Computed values

RaSnF₆ in R-3, rhombohedral, neutral Heᵢ, 24-atom cell, from the pure elements / HSE06 / ΔE_f: 0.75 eV
ordered Mg₀.₄Cd₀.₆Te(100) surface in C2, monoclinic, 15.3 Å film / HSE03 / calculated smallest direct gap: 1.593 eV [lab value: Mg0.4Cd0.6Te (alloy, F-43m): band gap 2.35 eV (film, 5 K)]
Sr₃SeTe₂ in P-3m1, trigonal / PBEsol (remark: doubtful: it relaxed to a cell whose proportions differ from the given one's by over 8%) / calculated bandgap: 1.57 eV
Pt₉Zn₂Sn in P4/mmm, tetragonal, Ag(Pt) (site 2 of 4), 1 in 18 / r2SCAN+SOC / near-Fermi-level density of states (DOS, window half-width ≈ 0.4 eV): 0.637 states/eV per atom
MnNiCl₆ in P-31m, trigonal, neutral Hᵢ, 24-atom cell / LC-ωPBE / calculated width of the largest electronic gap close to E_F: 6.460 eV / calculated electronic gap between occupied and empty levels: 6.460 eV / total spin magnetic moment of the cell: 16 μ_B / largest local magnetic moment (spin contribution): 3.748 μ_B
V₃Ga₂, slab model of the (100) surface, about 10 Å thick, with Zn for the outermost Ga / PBEsol / near-Fermi-level density of states (DOS, window half-width ≈ 0.2 eV): 0.989 states/eV per atom / spin polarisation near the Fermi level: -8.22 % / largest local magnetic moment (spin contribution): 0.315 μ_B
Tc₂P₃ in C2/m, monoclinic, neutral V(Tc) (6-fold site), 30-atom cell / HSEsol / near-Fermi-level density of states (DOS, window half-width ≈ 0.4 eV): 0.236 states/eV per atom
KYO₂(11-20) surface in P6₃/mmc, hexagonal, 3.4 Å film / N12-SX / CBM depth below vacuum: 1.24 eV